First-principles data

PBEsol gives Hf2Ti2Cu3 (space group P3m1) a volume of 15.4 Å³ per atom.

PET-MAD-S 1.6 (machine-learned potential) predicts that CaLaGaSn (space group Amm2) has a volume of 29.3 Å³ per atom.

HSE03 gives AgCuAlInS4 (space group I-4) a volume of 21.4 Å³ per atom.

rVV10 predicts that C12H12N2Te2 (space group P-1) (+3% uniaxial strain along [001]) has a volume of 11.4 Å³ per atom. As measured, unstrained C12H12N2Te2 (P-1) has a volume of 11.63 Å³/atom (93 K, diffraction).

PBEsol gives Cu2GaScS4 (space group I-4) a volume of 19.3 Å³ per atom.

HSE06 gives K2ZnCoH6 (space group P-3m1) a volume of 13.1 Å³ per atom.

LDA gives AuGaBrI3 (space group P1) a volume of 33.6 Å³ per atom.

rVV10 gives C2H7N3O2 (space group P-1) a volume of 7.8 Å³ per atom. Experimentally, it has a volume of 7.98 Å³/atom (293 K, diffraction).

PBEsol gives In7NAs3Sb3 (space group R3m) a volume of 29.0 Å³ per atom.

HSE06 predicts that CaPbSeO6 (space group P312) has a volume of 13.2 Å³ per atom.

MACE-MPA-0 (machine-learned potential) gives K2GeF6 (space group P-3m1) (+1.2% (0001) biaxial strain) a volume of 15.5 Å³ per atom. Experiment gives unstrained K2GeF6 (P-3m1) a volume of 14.13 Å³/atom (diffraction).

PBEsol predicts that Sr2CuPd3P4 (space group P-4m2) (-1.5% (001) biaxial strain) has a volume of 17.2 Å³ per atom.

CHGNet 0.3.0 (machine-learned potential) predicts that ErAgTe2 (space group P-42_1m) (remark: doubtful: it relaxed to a cell whose proportions differ from the given one's by over 8%) has a volume of 30.2 Å³ per atom.

HSE06 gives VPd2Au (space group Cmcm) (remark: not the ground state; doubtful) a volume of 15.7 Å³ per atom.

r2SCAN predicts that TaCo3 (space group I4/mmm) has a volume of 11.7 Å³ per atom. Experiment gives TaCo3 (Pm-3m) a volume of 12.36 Å³/atom (diffraction).

HSE06 gives ZnN6 (space group C2) (-1% (001) biaxial strain) a volume of 14.7 Å³ per atom.